Compound; Symmetry; Case; Theory; Remark; Result; measured
CALYO; I4mm; (110) slab; HSE06, with the vacuum from r2SCAN+rVV10; -; "ionisation energy by HSE06 7.31 eV; electron affinity by HSE06 2.18 eV"; -
CdAlSbTe; R3m; (11-20) slab; HSE06, as a correction to r2SCAN+rVV10; -; "ionisation energy by HSE06 5.37 eV; electron affinity by HSE06 3.59 eV"; -
chalcopyrite silver indium sulfide; -; (101) slab, against: CdS; HSE06, as a correction to r2SCAN+rVV10; -; "ionisation energy by HSE06 6.30 eV; electron affinity by HSE06 4.74 eV"; -
ordered Hg0.75Cd0.25S; I-42m; (001) slab; HSE06, as a correction to r2SCAN+rVV10; -; "ionisation energy by HSE06 6.00 eV; electron affinity by HSE06 5.18 eV"; -
chalcopyrite LiInSe2; I-42d; (110) surface, atoms: as cut; HSE06, as a correction to r2SCAN+rVV10; -; "ionisation energy by HSE06 5.82 eV; electron affinity by HSE06 3.11 eV"; -
In2O3; Pbcn; (100) surface; HSE06, as a correction to r2SCAN+rVV10; about 1.4 eV more on a face of like energy; "ionisation energy by HSE06 6.96 eV; electron affinity by HSE06 4.43 eV"; In2O3 (Ia-3): ionisation energy 8.15 eV, electron affinity 4.5 eV
tungsten sulfoselenide; P-3m1; (0001) slab; HSE06, as a correction to r2SCAN+rVV10; about 0.7 eV less on a face of like energy; "ionisation energy by HSE06 5.38 eV; electron affinity by HSE06 at the most stable face 4.27 eV"; -
ZnAlON; Pmc2_1; (010) slab; HSE06, as a correction to r2SCAN+rVV10; -; "ionisation energy by HSE06 6.69 eV; electron affinity by HSE06 at the most stable face 3.14 eV"; -
CaCuSeF; P4/nmm; (100) slab; HSE06, as a correction to r2SCAN; -; "ionisation energy by HSE06 4.40 eV; electron affinity by HSE06 1.88 eV"; -
chalcopyrite copper aluminum disulfide; -; (110) slab, atoms: as cut; HSE06, as a correction to r2SCAN+rVV10; -; "ionisation energy by HSE06 5.43 eV; electron affinity by HSE06 2.29 eV"; -
RbHg(NO3)Cl2; P63/mmc; (0001) surface; HSE06, with the vacuum from r2SCAN+rVV10; -; "ionisation energy by HSE06 7.37 eV; electron affinity by HSE06 at the most stable face 2.31 eV"; -
neodymium oxyselenide; P-3m1; (01-11) slab; HSE06, as a correction to r2SCAN+rVV10; 4f levels left out; "ionisation energy by HSE06 5.37 eV; electron affinity by HSE06 2.23 eV"; -
AcAlO3; Pm-3m; (211) slab; HSE06, as a correction to r2SCAN+rVV10; -; "ionisation energy by HSE06 7.09 eV; electron affinity by HSE06 at the most stable face 1.49 eV"; -
potassium metaborate; R-3c; (01-12) slab; HSE06, as a correction to r2SCAN+rVV10; about 1.4 eV more on a face of like energy; "ionisation energy by HSE06 5.36 eV; electron affinity by HSE06 -0.78 eV"; -
ordered Mg0.25Hg0.25Zn0.5Se; I-4; (001) slab; HSE06, as a correction to r2SCAN+rVV10; -; "ionisation energy by HSE06 6.08 eV; electron affinity by HSE06 at the most stable face 4.07 eV"; -
RbNbSBr4; C2; (100) surface; HSE06, as a correction to r2SCAN+rVV10; -; "ionisation energy by HSE06 7.52 eV; electron affinity by HSE06 4.94 eV"; -
Ca2Ti3O8; C2/m; (100) slab, atoms: as cut, against: water; HSE06, as a correction to r2SCAN+rVV10; -; "ionisation energy by HSE06 2.60 eV; electron affinity by HSE06 -1.83 eV"; -
2H-cuprous aluminate; -; (10-10) slab; HSE06, as a correction to r2SCAN+rVV10; -; "ionisation energy by HSE06 5.99 eV; electron affinity by HSE06 at the most stable face 2.47 eV"; -
chalcopyrite copper gallium telluride; -; (110) slab; HSE06, as a correction to r2SCAN+rVV10; -; "ionisation energy by HSE06 5.11 eV; electron affinity by HSE06 3.54 eV"; -
BiGaO3; Pcca; (010) slab; HSE06, as a correction to r2SCAN+rVV10; about 1.9 eV more on a face of like energy; "ionisation energy by HSE06 5.33 eV; electron affinity by HSE06 2.20 eV"; -
alpha-tin tungstate; -; (010) slab; HSE06, as a correction to r2SCAN+rVV10; -; "ionisation energy by HSE06 5.40 eV; electron affinity by HSE06 3.47 eV"; -
K4ThO4; C2/m; (001) slab; HSE06, as a correction to r2SCAN+rVV10; -; "ionisation energy by HSE06 2.11 eV; electron affinity by HSE06 at the most stable face -0.56 eV"; -
BaPr2NiO5; Immm; (010) slab; HSE06, as a correction to r2SCAN+U+rVV10; "about 0.8 eV less on a face of like energy; 4f levels left out"; "ionisation energy by HSE06 5.97 eV; electron affinity by HSE06 at the most stable face 2.54 eV"; -
ZnC2Se2O6F6; R-3; (0001) slab; HSE06, as a correction to r2SCAN+rVV10; -; "ionisation energy by HSE06 8.09 eV; electron affinity by HSE06 at the most stable face 2.38 eV"; -
GaTiTaO6; P4_2nm; (110) slab; HSE06, as a correction to r2SCAN+rVV10; -; "ionisation energy by HSE06 8.52 eV; electron affinity by HSE06 5.00 eV"; -
CdAl4Sb4S; R3m; (11-20) slab; HSE06, as a correction to r2SCAN+rVV10; -; "ionisation energy by HSE06 5.20 eV; electron affinity by HSE06 3.85 eV"; -
fergusonite YNbO4; C2/c; (010) surface; HSE06, as a correction to r2SCAN+rVV10; -; "ionisation energy by HSE06 8.44 eV; electron affinity by HSE06 at the most stable face 3.22 eV"; -
MgCd3Se4; P-43m; (110) surface; HSE06, as a correction to r2SCAN+rVV10; -; "ionisation energy by HSE06 6.48 eV; electron affinity by HSE06 at the most stable face 4.44 eV"; -
SnGeO4; P-421m; (101) surface; HSE06, as a correction to r2SCAN+rVV10; -; "ionisation energy by HSE06 8.60 eV; electron affinity by HSE06 at the most stable face 5.53 eV"; -
ZnTe; F-43m; (110) surface; HSE06, as a correction to r2SCAN+rVV10; -; "ionisation energy by HSE06 5.59 eV; electron affinity by HSE06 3.16 eV"; "ionisation energy 5.76 eV ((110) face); ZnTe (zincblende, F-43m): electron affinity 3.53 eV"
WSb2O6; Fmm2; (100) slab; HSE06, as a correction to r2SCAN+rVV10; -; "ionisation energy by HSE06 7.49 eV; electron affinity by HSE06 at the most stable face 4.36 eV"; -
Sc6IrO12; R-3; (0001) surface; HSE06, as a correction to r2SCAN+rVV10; -; "ionisation energy by HSE06 7.44 eV; electron affinity by HSE06 at the most stable face 5.41 eV"; -